DFT results

## ordered WS1.5Se0.5 (Pmn21, no. 31), neutral sulfur-on-selenium antisite defect (S_Se), calculated in a cell of 24 atoms
HSE06@PBE results
theoretical max. energy gap near EF: 1.385 eV
theoretical energy of the lowest unoccupied state relative to the highest occupied state: 1.385 eV

## BaZnAsF (P4/nmm, no. 129), neutral zinc-site vacancy (V_Zn), calculated in a cell of 32 atoms
PBE results
remark: doubtful: the moment doesn't fit the electron count, so bands are partly filled on this k-mesh
theoretical max. energy gap near EF: 0.547 eV
theoretical energy of the lowest unoccupied state relative to the highest occupied state: 0.000 eV

## BiSbSe3, P substituting for Se (next to 3 Sb) in a sheet, 1 in 21
HSEsol results
theoretical max. energy gap near EF: 0.764 eV
theoretical energy of the lowest unoccupied state relative to the highest occupied state: 0.108 eV
net spin magnetisation per cell: 1 μB
maximum spin magnetic moment on a single atom: 0.095 μB

## ordered Ga0.5Al0.5N (Pm, no. 6), neutral nitrogen-site vacancy (V_N) (site 3 of 8), calculated in a cell of 32 atoms
PBEsol results
remark: doubtful
theoretical max. energy gap near EF: 2.362 eV

## ordered Cd0.5Zn0.5O (Pmn21, no. 31), neutral copper interstitial (Cu_i), calculated in a cell of 32 atoms
r²SCAN+rVV10 results
theoretical max. energy gap near EF: 0.468 eV
theoretical energy of the lowest unoccupied state relative to the highest occupied state: 0.000 eV

## WMoS2Te2 (P3m1, no. 156), chlorine on the sulfur site (Cl_S) (next to 3 Mo), 1 in every 8 substituted
HSEsol results
theoretical max. energy gap near EF: 0.271 eV
theoretical energy of the lowest unoccupied state relative to the highest occupied state: 0.000 eV
net spin magnetisation per cell: 1 μB
maximum spin magnetic moment on a single atom: 0.340 μB

## ZrSnS3Se (P3m1, no. 156), neutral sulfur-site vacancy (V_S) (site 1 of 3), calculated in a cell of 24 atoms
HSE06@PBE results
theoretical max. energy gap near EF: 1.316 eV
theoretical energy of the lowest unoccupied state relative to the highest occupied state: 1.316 eV

## ordered Hf0.5Zr0.5O2 (I41/a, no. 88)
PBE0 results
theoretical max. energy gap near EF: 6.723 eV
theoretical energy of the lowest unoccupied state relative to the highest occupied state: 6.723 eV

## WMoS2Se2 (Cm)
PBE results
theoretical max. energy gap near EF: 0.896 eV
theoretical energy of the lowest unoccupied state relative to the highest occupied state: 0.896 eV
measured: WMoS2Se2 (alloy, P63/mmc): optical gap 1.74 eV (nanostructure, UV-Vis absorbance)

## SiGe3N4O2 (P1, no. 1), sulfur on the nitrogen site (S_N) (site 2 of 4), 1 in every 12 substituted
PBE results
theoretical max. energy gap near EF: 1.993 eV
theoretical energy of the lowest unoccupied state relative to the highest occupied state: 0.000 eV

## BaS2 (C2/c, no. 15), neutral barium-site vacancy (V_Ba), calculated in a cell of 24 atoms
PBEsol results
remark: doubtful: the moment doesn't fit the electron count, so bands are partly filled on this k-mesh
theoretical max. energy gap near EF: 1.290 eV
theoretical energy of the lowest unoccupied state relative to the highest occupied state: 0.000 eV
measured: BaS2 (C2/c): band gap 2.72 eV (nanostructure, diffuse reflectance)

## K4ZnAsP (R3m, no. 160), aluminum on the zinc site (Al_Zn), 1 in every 4 substituted
r²SCAN+rVV10 results
remark: doubtful: the moment doesn't fit the electron count, so bands are partly filled on this k-mesh
theoretical max. energy gap near EF: 0.833 eV
theoretical energy of the lowest unoccupied state relative to the highest occupied state: 0.000 eV